DFT results

monoclinic W$_{2}$RuIr (C2/m, #12) by GGA-PBEsol -> cell volume per atom 14.7 Å³ per atom
ZrPtGe (Pnma) by GGA-PBEsol -> cell volume per atom 16.8 Å³ per atom [measured: volume 16.91 Å³/atom (295 K, diffraction)]
Cr2InCl6 (P-31m) by SevenNet-0 (machine-learned potential) -> cell volume per atom 27.9 Å³ per atom
monoclinic Cs$_{6}$Ag$_{3}$AuI$_{2}$ (C2, #5) by SevenNet-l3i5 (machine-learned potential) -> cell volume per atom 57.5 Å³ per atom
BaSrCd4 (F-43m) by PET-OMAD-S (machine-learned potential) -> cell volume per atom 27.8 Å³ per atom
monoclinic K$_{4}$BiSb$_{3}$S$_{4}$Se$_{4}$ (Cm, #8) by PET-MAD-S 1.6 (machine-learned potential) -> cell volume per atom 29.4 Å³ per atom
monoclinic InAu$_{2}$SbBi$_{2}$ (Cm, #8) by HSE -> cell volume per atom 27.0 Å³ per atom
rhombohedral CaCuZnAl (R3m, #160) by GGA-PBEsol -> cell volume per atom 19.6 Å³ per atom
chalcopyrite CdSnP2 (I-42d) by r²SCAN -> cell volume per atom 25.5 Å³ per atom
orthorhombic Hg$_{5}$Se$_{3}$Te$_{2}$ (Imm2, #44) by PET-OMAD-S+D3(BJ) (machine-learned potential) -> cell volume per atom 29.9 Å³ per atom
tetragonal Na$_{5}$BrI$_{4}$ (I4/mmm, #139) by GGA-PBEsol -> cell volume per atom 31.6 Å³ per atom
monoclinic NbSn$_{2}$PtS$_{8}$ (P2/m, #10) by r2SCAN+D3(BJ)+SOC -> cell volume per atom 21.7 Å³ per atom
Hf4TiVN4 (Cm) by BEEF-vdW -> cell volume per atom 12.9 Å³ per atom
orthorhombic FeMnNi$_{3}$ (Imm2, #44) by GGA-PBEsol -> cell volume per atom 10.8 Å³ per atom
tetragonal CaAg$_{4}$Zn$_{2}$ (I4/mmm, #139) by r2SCAN+rVV10 -> cell volume per atom 18.0 Å³ per atom
V5MnRu6 (Cmmm) by GGA-PBEsol (remark: not the ground state) -> cell volume per atom 13.1 Å³ per atom